| crystal | space group | case | method | remark | result | experiment |
|---|---|---|---|---|---|---|
| PbSn5Se6 | #12 | +3.6% shear, axes [001] and [010] | DFT-r2SCAN | doubtful: differences from other cells or methods may come from unequal k-meshes, smearings or other settings; without LO-TO splitting | highest optical phonon frequency at Γ 146 cm⁻¹ | - |
| GaZn2Ge | #160 | - | PET-OMat-S (machine-learned potential) | - | lowest ω_opt(Γ) (< 0 if imaginary) 89.36 cm⁻¹ | - |
| Fe2Mn5CoAl4 | #107 | - | r2SCAN+rVV10 | - | formation energy per atom -0.23 eV/atom | - |
| IrCo2Al3 | #123 | - | DFT-r2SCAN | - | total magnetic moment per atom 0.11 μ_B/atom | - |
| YSc3Ag4 | #123 | - | DFT-HSE06 | - | density of states N(E) averaged over approximately E_F ± 0.2 eV 0.555 states/eV per atom | - |
| ordered SrBr0.5Cl1.5 | #115 | - | PET-OMAD-S (machine-learned potential) | - | S-wave velocity of the polycrystalline material 1.872 km s⁻¹; Debye temperature derived from elastic moduli 204.5 K | - |
| alpha-CO | - | at a pressure of 1.5 GPa | r2SCAN+D3(BJ) | - | V/N 16.8 Å³/atom | - |
| Ba3MoO6 | #148 | - | DFT-r2SCAN | - | formation energy per atom -2.75 eV/atom | - |
| ordered Ga0.4Al0.6As0.6Sb0.4 | #44 | - | DFT (LDA) | doubtful: it includes the strain energy of another functional's geometry | formation energy per atom -0.29 eV/atom | - |
| Ir | #139 | - | PET-OMAD-S (machine-learned potential) | - | V/N 14.5 Å³/atom | Ir (Fm-3m): volume 14.15 Å³/atom (diffraction) |
| In3Al2As2Sb3 | Imm2 | - | vdW-DF3-opt1 | - | V/N 29.9 Å³/atom | - |
| LaGa6AlN8 | #111 | - | PET-OMAD-S (machine-learned potential) | - | Hill shear modulus 55.24 GPa; Hill-averaged Young's modulus 148.5 GPa; c11 222.9 GPa; c12 126.0 GPa; c13 131.2 GPa; c33 204.3 GPa | - |
| Hf4SnPbAs6 | #121 | - | DFT-r2SCAN | - | density of states N(E) averaged over approximately E_F ± 0.4 eV 0.386 states/eV per atom | - |
| MnRe2FeB4 | #6 | - | PET-OMat-S (machine-learned potential) | - | Hill shear modulus 122.7 GPa; Hill-averaged Young's modulus 320.7 GPa; frequency of the highest optical mode at Γ in the computed cell 760.7 cm⁻¹; formation energy referenced to the Pm phases of Mn3FeB4 and Re3FeB4 -19.32 meV/atom; Poisson's ratio (Hill) 0.307; longitudinal sound velocity v_l (polycrystalline) 6.106 km s⁻¹ | - |
| Mg6SSe2Te3 | Pm | - | MACE-MPA-0 (machine-learned potential) | - | Hill shear modulus 15.76 GPa; Hill-averaged Young's modulus 42.19 GPa; frequency of the highest optical mode at Γ in the computed cell 309.9 cm⁻¹; Poisson's ratio (Hill) 0.338; longitudinal sound velocity v_l (polycrystalline) 4.397 km s⁻¹; S-wave velocity of the polycrystalline material 2.175 km s⁻¹ | - |
| AgCuCdSiTe4 | #82 | under biaxial strain of +2% in the (110) plane, other dimensions fixed | DFT-HSE06 | - | lowest ω_opt(Γ) (< 0 if imaginary) 40.01 cm⁻¹ | - |
| SnS2 | #72 | - | r2SCAN+D3(BJ) | - | V/N 29.0 Å³/atom | - |
| ordered Cu3Te1.5Se0.5 | #146 | - | DFT-PBEsol | - | K_0 77 GPa | - |
| cristobalite-type AlPO4 | I-4 | - | PET-MAD-S 1.6 (machine-learned potential) | - | ΔE relative to Cmcm -46.64 meV/atom | - |
| ordered Mg0.25Zn0.5Cd0.25Te0.25S0.25Se0.5 | #6 | - | DFT-HSE06 | - | V/N 26.0 Å³/atom | - |
| MgZn5S3Se3 | #156 | - | DFT (LDA) | - | calculated energy gap 1.45 eV | - |
| ordered Sc2Se1.5S0.5Te | #5 | (010) in-plane biaxial strain of +1% | DFT-PBEsol | - | E_strain 1.939 meV/atom; average in-plane normal stress (+ tensile, − compressive) 1.205 GPa | - |
| Mg2Zn2SnPbO8 | #12 | - | SevenNet-l3i5 (machine-learned potential) | - | lowest ω_opt(Γ) (< 0 if imaginary) 81.42 cm⁻¹ | - |
| AlZr3Ti2 | #123 | - | DFT-r2SCAN | doubtful | bulk resistivity at room temperature 93.8 μΩ-cm | - |